Calculated properties

formula & symmetry & theory & remark & result & expt. \\
\hline
V$_{2}$CuSn & P4$_{2}$/mmc, tetragonal & DFT-r2SCAN & - & density 7.60 g/cc; formation energy ΔE$_{cp}$ relative to the most competing phases 90 meV per atom; energy of cohesion 4.16 eV per atom; N(E$_{F}$) 0.41 per eV per atom & - \\
FeReF$_{7}$ & C2/c, monoclinic & r²SCAN+U+rVV10 & - & formation energy from the elements -2.38 eV per atom & - \\
Ir4Si3 & P-3m1 & DFT-r2SCAN & - & formation energy from the elements -0.57 eV per atom & - \\
Ba3BiSnO4 & Pmmn & DFT-r2SCAN & - & net magnetization 0.00 μ_B/atom & - \\
C$_{26}$H$_{26}$O$_{2}$N$_{10}$S$_{14}$ & P$\bar{1}$, triclinic & HSE06+D3 & - & volume per atom 12.2 Å³ per atom & - \\
PtWSe$_{4}$ & C2/m, monoclinic & r²SCAN+rVV10 & - & volume per atom 21.3 Å³ per atom & - \\
Mn$_{3}$Ti$_{5}$N$_{5}$ & P4/mmm, tetragonal & DFT-r2SCAN & - & formation energy from the elements -1.45 eV per atom & - \\
SrLa$_{2}$MnO$_{6}$ & C2, monoclinic & r²SCAN+U & - & density 5.87 g/cc; formation energy ΔE$_{cp}$ relative to the most competing phases 58 meV per atom & - \\
IrO(OH) & Pmn2$_{1}$, orthorhombic & r²SCAN+rVV10 & - & bulk modulus B 244 GPa & - \\
AlPO$_{4}$ & I4$_{1}$, tetragonal & DFT-r2SCAN & - & volume per atom 13.6 Å³ per atom & AlPO4 (P3121): volume = 12.86 Å³/atom (diffraction) \\
Ti$_{3}$Ta$_{2}$NbMn$_{6}$Ge$_{5}$Si & Amm2, orthorhombic & DFT-r2SCAN & the magnetic order is undecided & largest site-resolved magnetic moment 3.14 μ_B; magnetization 0.00 T; magnitude of the spin polarization at the Fermi level 0.00 %; energy gain of the FM state over the most stable alternative spin configuration -2.6 meV per magnetic atom & - \\
CoPdGe$_{2}$ & P2$_{1}$/m, monoclinic & DFT-r2SCAN & - & volume per atom 14.5 Å³ per atom & - \\
monoclinic CuO & - & r²SCAN+U & - & formation energy from the elements -0.81 eV per atom & formation enthalpy = -157.3 kJ/mol (monoclinic) \\
SrPb$_{3}$OSe$_{3}$(1 1 0) slab & P4/mmm, tetragonal & r²SCAN+rVV10 & perhaps lowered by a distortion & surface energy σ 0.24 J/m² & - \\
NdFeTe3 & P4/nmm & r²SCAN+rVV10 & - & density 6.72 g/cc; formation energy ΔE$_{cp}$ relative to the most competing phases 91 meV per atom; N(E$_{F}$) 0.23 per eV per atom & - \\
Fe$_{3}$Ge & Fm$\bar{3}$m, cubic & DFT-r2SCAN & - & net magnetization 1.79 μ_B/atom & saturation moment per atom = 1.323 μB (saturation magnetisation) \\
TbTiVN$_{4}$ & Pna2$_{1}$, orthorhombic & DFT-r2SCAN & - & density 5.59 g/cc; formation energy ΔE$_{cp}$ relative to the most competing phases 147 meV per atom & - \\
Ca$_{2}$SiO$_{4}$ & P4/mmm, tetragonal & DFT-r2SCAN & - & bulk modulus B 178 GPa & Ca2SiO4 (P21/c): bulk modulus = 103 GPa (powder) \\
V$_{3}$O$_{4}$ & P2/c, monoclinic & r²SCAN+U & - & formation energy from the elements -2.37 eV per atom & - \\
P$_{2}$SeS$_{4}$ & C2, monoclinic & TASK & - & TASK-calculated energy separation between the lowest direct gap and the fundamental gap 0.09 eV & - \\
Cr$_{7}$Ge & P4/mmm, tetragonal & DFT-r2SCAN & - & density 6.07 g/cc; formation energy ΔE$_{cp}$ relative to the most competing phases 232 meV per atom; energy of cohesion 3.31 eV per atom; N(E$_{F}$) 0.30 per eV per atom & - \\
Ga$_{4}$SnSb$_{2}$Se(1 0 2) slab & I$\bar{4}$2m, tetragonal & r²SCAN+rVV10 & - & VBM depth below vacuum 4.83 eV & - \\
La$_{3}$GaP$_{4}$ & Pmn2$_{1}$, orthorhombic & r²SCAN+rVV10 & - & computed energy band gap 0.00 eV & - \\
SrCr$_{2}$As$_{2}$ & P$\bar{3}$m1, trigonal & DFT-r2SCAN & - & formation energy from the elements -0.68 eV per atom & - \\